Computed values

Task: estimate the PBE result for C substituting for N (site 3 of 3) in HfZr7N8 in C2/m (6.25% C).
Answer: mean density of states in a window of roughly ±0.4 eV centred on E_F 0.313 states/eV per atom

Q: What does HSE06 give for W3MoS8 in Pmm2?
A: The theoretical width of the largest electronic gap close to E_F is 1.385 eV and the theoretical occupied-unoccupied gap is 1.385 eV.
Experiment gives Mo0.25W0.75S2 (alloy, P63/mmc) an optical gap of 1.9 eV (1 layer, reflectance contrast at room temperature).

Q: What does PET-OMAD-S (machine-learned potential) give for a neutral native barium interstitial in Ga4Cu3Ba in #123 (32-atom host supercell, chemical potentials taken from the elemental phases)?
A: The ΔE_f is 0.7 eV.

Task: estimate the PBE result for an ordered InSe0.5S0.5(100) slab in #31 (8.2 Å slab).
Answer: average nearest-neighbor distance 2.533 angstrom, distance between the top and bottom atomic planes of the slab 6.859 angstrom and shortest interatomic distance d_min 2.410 angstrom

Task: estimate the PET-OMat-S (machine-learned potential) result for a neutral native germanium interstitial in GeBi4Te7 in #164 (36-atom host supercell, chemical potentials taken from the elemental phases) (remark: doubtful: it includes the strain energy of another functional's geometry).
Answer: ΔE_f 1.4 eV

Task: estimate the PBEsol result for an ordered Hg0.2Mg0.8Te(100) slab in #82 (5.1 Å slab).
Answer: γ_surf 0.5 J/m²

Q: What does r2SCAN give for a neutral Al-on-Ga antisite in AlGaO3 in R3c (40-atom cell)?
A: The mean outward displacement of first-shell atoms from the defect site is -0.051 angstrom and the largest displacement magnitude among host-lattice atoms is 0.066 angstrom.

Task: estimate the r2SCAN result for NbOSe in #186 (remark: doubtful: it includes the strain energy of another functional's geometry).
Answer: formation energy per atom -1.6 eV per atom

Q: What does vdW-DF-cx give for tellurium-site arsenic (site 2 of 4) in beta-MoTe2 (6.25% As doping)?
A: The mean density of states in a window of roughly ±0.4 eV centred on E_F is 0.357 states/eV per atom.

Q: What does PBEsol give for tantalum-site antimony in a sheet of TaSe2 (14.3% Sb doping)?
A: The mean density of states in a window of roughly ±0.4 eV centred on E_F is 0.456 states/eV per atom.

Task: estimate the r2SCAN result for a neutral Zr vacancy in Ba2ZrSnO6 in Fm-3m (40-atom cell) (remark: doubtful: the moment doesn't fit the electron count, so bands are partly filled on this k-mesh).
Answer: M_tot per cell 3.649 μ_B and largest on-site spin moment 0.347 μ_B

Q: What does WC give for a rock-salt PbSe(001) slab (18.5 Å slab)?
A: The conduction band minimum below the vacuum level is 3.7 eV.
As measured, PbSe (Fm-3m) has an electron affinity of 4.2 eV.

Task: estimate the PBE+D3(BJ) result for a neutral selenium monovacancy (next to 3 Ta) in TiTaSe4 in #187 (supercell size: 24 atoms).
Answer: mean outward displacement of first-shell atoms from the defect site 0.225 angstrom and largest displacement magnitude among host-lattice atoms 0.457 angstrom

Q: What does SevenNet-0 (machine-learned potential) give for a hexagonal WSi2(0001) slab in #181 (6.6 Å slab)?
A: The γ_surf is 1.2 J/m².

Q: What does PBE give for a tetragonal scheelite VBiO4(001) slab (8.7 Å slab)?
A: The E_vac − E_VBM is 7.2 eV.

Task: estimate the PBEsol result for a neutral antimony monovacancy in a sheet of Bi4Sb2Te9 (supercell size: 30 atoms) (remark: doubtful: the cell, or its vacuum, may be too small for this result).
Answer: work function φ 5.2 eV

Q: What does PBE give for Ni substituting for Ti (site 2 of 2) in hexagonal BaTiO3 in P63/mmc (1 in 6)?
A: The substitutional energy is 8.1 eV.

Task: estimate the PBE result for nitrogen-site carbon in WTiN2 in #187 (25% C doping).
Answer: mean density of states in a window of roughly ±0.4 eV centred on E_F 0.406 states/eV per atom

Task: estimate the LDA result for a neutral copper monovacancy in SnZnCu2S4 in #121 (32-atom host supercell, chemical potentials taken from the elemental phases).
Answer: ΔE_f 0.9 eV

Q: What does PBEsol give for SnAl4GeSi2O14 in #8 (remark: doubtful: it includes the strain energy of another functional's geometry)?
A: The mixing energy relative to Al2GeSiO7 and Al2SnSiO7 in the Cm structure is 6.238 meV per atom.

Q: What does MACE-MPA-0 (machine-learned potential) give for Cu2NiCo in #47?
A: The mean atomic volume is 11 Å³ per atom.

Q: What does PBEsol give for orthorhombic ZnCl2?
A: The formation energy per atom is -1.2 eV per atom.
Measurements on ZnCl2 (Pna21) find a formation enthalpy of -415.1 kJ/mol (at 298 K).

Q: What does PBE give for a HfO2(100) slab in #137 (5.3 Å slab)?
A: The E_vac − E_VBM is 4.6 eV.

Q: What does SevenNet-l3i5 (machine-learned potential) give for a neutral titanium monovacancy (site 2 of 3) in PtTi3Si4 in #6 (32-atom host supercell, chemical potentials taken from the elemental phases)?
A: The ΔE_f is 2.3 eV.

Task: estimate the PET-OMAD-S (machine-learned potential) result for a GaMoSi(0001) slab in #153 (6.6 Å slab).
Answer: γ_surf 2.2 J/m²

Q: What does PBE+U give for the (010) surface of alpha-V2O5 in Pmmn (17.5 Å film)?
A: The conduction band minimum below the vacuum level is 5.1 eV.
In the lab, V2O5 (Pmmn) shows an electron affinity of 6.46 eV.

Task: estimate the PBEsol result for indium-site cadmium (site 1 of 2) in Ga2InN3 in #156 (site fraction 1/6).
Answer: substitutional energy 2.0 eV

Q: What does r2SCAN give for IrNbTa2 in #225?
A: The mean density of states in a window of roughly ±0.4 eV centred on E_F is 0.458 states/eV per atom.

Q: What does PBE give for a NaC(110) slab in #142 (7.2 Å slab)?
A: The conduction band minimum below the vacuum level is 1.5 eV.

Task: estimate the HSE06@PBE result for Au2S3 in Fdd2 (remark: doubtful: the step to a band edge, which was taken from another method's bands, may not hold here).
Answer: theoretical direct gap E_g,dir 0.817 eV

Task: estimate the PBE result for a PdBa2O3(100) slab in #71 (7.7 Å slab).
Answer: average nearest-neighbor distance 2.190 angstrom, distance between the top and bottom atomic planes of the slab 6.010 angstrom and shortest interatomic distance d_min 2.080 angstrom

Task: estimate the PBEsol result for Rb4SrMgZn2F12 in I4/mmm.
Answer: formation energy per atom -2.9 eV per atom